Computed values

GGA-PBEsol run on Ga2AlAs3 (space group I-4m2), +1% (001) biaxial strain finished: average volume per atom = 23.0 Å³/atom
r2SCAN meta-GGA run on Rb2BiOF5 (space group I4mm) finished: E_form = -2.32 eV per atom
HSE06 hybrid DFT run on BaPtBiO6 (space group P312), [11-20] axis strained uniaxially by -1% finished: calculated band gap Eg = 0.00 eV
HISS run on MoAs (space group P-6m2) finished: calculated band gap Eg = 0.00 eV
rigid-ion Morse (force field) run on Ba3TiSn2O9 (space group P-3m1) finished: arithmetic mean of the Voigt and Reuss shear moduli = 89.53 GPa, Hill-averaged Young's modulus = 225.7 GPa, elastic constant C11 = 286.8 GPa, elastic constant C12 = 98.46 GPa, elastic constant C13 = 85.19 GPa, elastic constant C33 = 300.5 GPa
GGA-PBEsol run on Nb3Cu2 (space group I4/mmm) (remark: doubtful) finished: unscreened plasma frequency along c = 4.539 eV
GGA-PBEsol run on zincblende SiGe, external pressure of 4.5 GPa finished: calculated band gap Eg = 0.38 eV; vs expt.: Si0.5Ge0.5 (alloy, amorphous): optical gap 1.45 eV (film, hydrogenated a-Si,Ge:H, about 50 at.% Ge, glow discharge, Tauc plot)
r2SCAN meta-GGA run on AlBNP (space group Pmm2) finished: density of states within about 0.2 eV of the Fermi energy = 0.152 states/eV per atom, mean Fermi velocity ⟨vF⟩ = 8.865 10⁵ m/s, Drude plasma energy ħω_p averaged over directions = 5.643 eV, directionally averaged resistivity–mean free path product = 15.26 10⁻¹⁶ Ω m²
r²SCAN+D3(BJ) run on Cs2NaIrCl6 (space group Fm-3m), [110] axis strained uniaxially by +0.8% finished: min. optical phonon freq. at Γ (imag. as negative) = 53.80 cm^-1, mean electronic dielectric constant ε∞ = 3.120, directionally averaged long-wavelength refractive index = 1.766
PET-OMat-S+D3(BJ) (machine-learned potential) run on BeZnS2 (space group Pmn21) finished: average volume per atom = 16.5 Å³/atom
GGA-PBEsol run on CsSrGaCl6 (space group P312) finished: bulk modulus K = 14 GPa
optB88-vdW run on Ta3NbPt (space group Cm) finished: calculated band gap Eg = 0.00 eV
GGA-PBEsol run on ZnTl2Cl2 (space group I4/mmm) (remark: without LO-TO splitting) finished: top zone-centre optical mode = 149 cm^-1
HSE06 hybrid DFT run on In2GaTe2Se (space group P-3m1), +3% biaxial strain in the (11-20) plane, other dimensions held (remark: doubtful) finished: density of states within about 0.2 eV of the Fermi energy = 0.325 states/eV per atom
HSE06 hybrid DFT run on CsKLiP (space group R3m) finished: calculated Eg^dir = 0.278 eV
HSE06 hybrid DFT run on AgZn2InSe4 (space group I-42m), -4.5% biaxial strain in the (001) plane, other dimensions held finished: min. optical phonon freq. at Γ (imag. as negative) = 33.70 cm^-1
r2SCAN meta-GGA run on rhombohedral KNbO3 (space group R3m), [11-20] axis strained uniaxially by +4.5% (remark: without LO-TO splitting) finished: top zone-centre optical mode = 626 cm^-1; vs expt.: unstrained KNbO3 (R3m): highest zone-centre phonon 600 cm⁻¹ (A1(TO) frequency)
AM05+SOC run on PbMg2H6 (space group P4/mmm) finished: min. optical phonon freq. at Γ (imag. as negative) = -151.8 cm^-1
SevenNet-0+D3(BJ) (machine-learned potential) run on W2Se3Te (space group Cm) finished: ω_max(Γ) of the simulation cell = 273.9 cm^-1
HISS run on Mg2Cd2Zn2SeS5 (space group P1) finished: electron effective mass m* = 0.22 m₀
PET-MAD-S 1.6 (machine-learned potential) run on K2Li4BiAs (space group Pmm2) finished: E_form = -0.65 eV per atom
r2SCAN meta-GGA run on WTi2O6 (space group C2) (remark: doubtful) finished: average volume per atom = 20.9 Å³/atom
r²SCAN+D3(BJ) run on cubic CdS (space group F-43m), under uniaxial strain of +2% in the [001] direction, other dimensions fixed finished: total energy per atom referenced to zero strain = 1.912 meV/atom, uniaxial tensile stress (negative in compression) = 1.484 GPa
PET-OMat-S (machine-learned potential) run on TiW4 (space group R-3m) finished: average volume per atom = 16.1 Å³/atom
TM run on TaRuPtPd (space group Pmmm) finished: E_form = -0.47 eV per atom
GGA-PBEsol run on NiRhF6 (space group R-3), -1.2% (0001) biaxial strain finished: density of states within about 0.2 eV of the Fermi energy = 0.784 states/eV per atom, degree of spin polarisation around EF = -55.02 %, highest spin moment of any atom = 1.741 Bohr magnetons, total energy per atom referenced to zero strain = 0.631 meV/atom, mean in-plane stress σ∥ (positive = tensile) = -0.659 GPa
GGA-PBEsol run on InSbF6 (space group C2/m) finished: E_form = -2.36 eV per atom
GGA-PBEsol run on Ti3Mo2Cu (space group P4/mmm) finished: min. optical phonon freq. at Γ (imag. as negative) = 75.27 cm^-1
rVV10 run on Sn3GeO4 (space group I4mm) (remark: doubtful: the cell and its end members may not have kept one structure) finished: SnO–GeO mixing energy (P4/nmm endmembers as reference) = 6.040 meV/atom
GGA-PBEsol run on CrB-type CaSi (space group Cmcm) finished: volumetric mass density = 2.453 g cm⁻³, average nearest-neighbor distance = 2.741 Å, lattice parameter along the a axis = 4.477 Å, length of lattice vector b = 10.66 Å, c-axis lattice parameter = 3.867 Å, ⟨dNN⟩ (Si site, 9-fold coordination) = 2.943 Å; vs expt.: density 2.39 g/cm³, a = 4.59, b = 10.795, c = 3.91 Å (diffraction, on the paper's own axes)
HSE06 hybrid DFT run on SrAgCuSi2 (space group F222) finished: density of states within about 0.4 eV of the Fermi energy = 0.266 states/eV per atom, ω_max(Γ) of the simulation cell = 394.7 cm^-1
revTPSS run on InTaO4 (space group Cmmm), +4.5% (001) biaxial strain finished: total energy per atom referenced to zero strain = 43.79 meV/atom, mean in-plane stress σ∥ (positive = tensile) = 12.09 GPa